r2SCAN+rVV10 gives PbGeTe2 (space group R3m) a cell volume per atom of 30.6 Å³ per atom.
r2SCAN+D3 gives BiIBr2 (space group Pnma, orthorhombic) a cell volume per atom of 38.2 Å³ per atom.
r²SCAN gives Li2PtGa2 (space group R-3m, rhombohedral) a cell volume per atom of 14.1 Å³ per atom.
r²SCAN predicts that YbZn (space group Cmcm, orthorhombic) has a cell volume per atom of 23.8 Å³ per atom. In the lab, YbZn (Pm-3m) shows a volume of 23.90 Å³/atom (diffraction).
r2SCAN+rVV10 predicts that SiSeS (space group I212121) has a cell volume per atom of 23.7 Å³ per atom.
HSE predicts that Mg3ScPS3 (space group P4/mmm) has a cell volume per atom of 18.0 Å³ per atom.
r²SCAN gives BaPd8P (space group Fm-3m, cubic) a cell volume per atom of 19.4 Å³ per atom.
r²SCAN gives Ti2In5 (space group P4/mbm, tetragonal) a cell volume per atom of 21.6 Å³ per atom.
rev-vdW-DF2 gives 2H-niobium disulphide (space group P63/mmc, hexagonal) a cell volume per atom of 18.9 Å³ per atom.
r²SCAN gives Th2TiIr3Al8 (space group Cmcm, orthorhombic) a cell volume per atom of 17.5 Å³ per atom.
r2SCAN+rVV10 predicts that ordered K0.5Li0.5BeF3 (space group I4, tetragonal) has a cell volume per atom of 13.9 Å³ per atom.
HSE gives Ga12P10Se2S (space group P21) a cell volume per atom of 21.2 Å³ per atom.
r2SCAN+rVV10 gives HfNb2Cd (space group Cmm2, orthorhombic) a cell volume per atom of 19.3 Å³ per atom.
r2SCAN+rVV10 gives half-Heusler LiMgBi a cell volume per atom of 25.5 Å³ per atom.
r²SCAN gives YRhH3 (space group Pm-3m, cubic) a cell volume per atom of 9.7 Å³ per atom.
r²SCAN predicts that CdBrF (space group P4/nmm, tetragonal) has a cell volume per atom of 19.8 Å³ per atom.
r2SCAN+rVV10 predicts that BaB2Se4 (space group I4/m, tetragonal) has a cell volume per atom of 23.3 Å³ per atom.
r²SCAN predicts that bismuth triselenide (Bi2Se3) (space group R-3c, rhombohedral) has a cell volume per atom of 31.5 Å³ per atom. In experiments on Bi2Se3 (R-3m), the volume is 28.38 Å³/atom (diffraction).
r²SCAN gives LiCaSb (space group P-62m, hexagonal) a cell volume per atom of 25.1 Å³ per atom.
r2SCAN+rVV10 predicts that cubic Cs2NaSbCl6 has a cell volume per atom of 30.4 Å³ per atom.
r²SCAN predicts that Ti3Ir2PtGa3 (space group P-62m) has a cell volume per atom of 15.2 Å³ per atom.
optB86b-vdW gives La2IrAs (space group Fm-3m) a cell volume per atom of 24.2 Å³ per atom.
r²SCAN gives Li6BaZn2 (space group P-3m1) a cell volume per atom of 22.6 Å³ per atom.
r2SCAN+rVV10 gives rock-salt RbBr (space group Fm-3m) a cell volume per atom of 40.1 Å³ per atom. Measurements on it find a volume of 40.65 Å³/atom (diffraction).
r2SCAN+rVV10 gives CsZnSb (space group P63/mmc, hexagonal) a cell volume per atom of 35.6 Å³ per atom.
r²SCAN gives NbGaGe (space group Cmcm) a cell volume per atom of 16.3 Å³ per atom.
r2SCAN+rVV10 predicts that ordered La3In0.5Al0.5 (space group P4/mmm, tetragonal) has a cell volume per atom of 31.2 Å³ per atom.
r2SCAN+rVV10 predicts that antimony(III) fluoride (SbF3) (space group C2221, orthorhombic) has a cell volume per atom of 16.5 Å³ per atom. When SbF3 (Ama2) is measured, the volume is 16.76 Å³/atom (diffraction).
r²SCAN predicts that Li2PdH4 (space group Cmce) has a cell volume per atom of 9.2 Å³ per atom.
r2SCAN+rVV10 predicts that NaBaBi (space group P63/mmc) has a cell volume per atom of 36.0 Å³ per atom. Experimentally, NaBaBi (P-62m) has a volume of 36.16 Å³/atom (diffraction).
r2SCAN+rVV10 predicts that KPbCl3 (space group R-3, rhombohedral) has a cell volume per atom of 33.0 Å³ per atom.
r2SCAN+rVV10 gives LiInGeTe4 (space group Pc) a cell volume per atom of 32.4 Å³ per atom.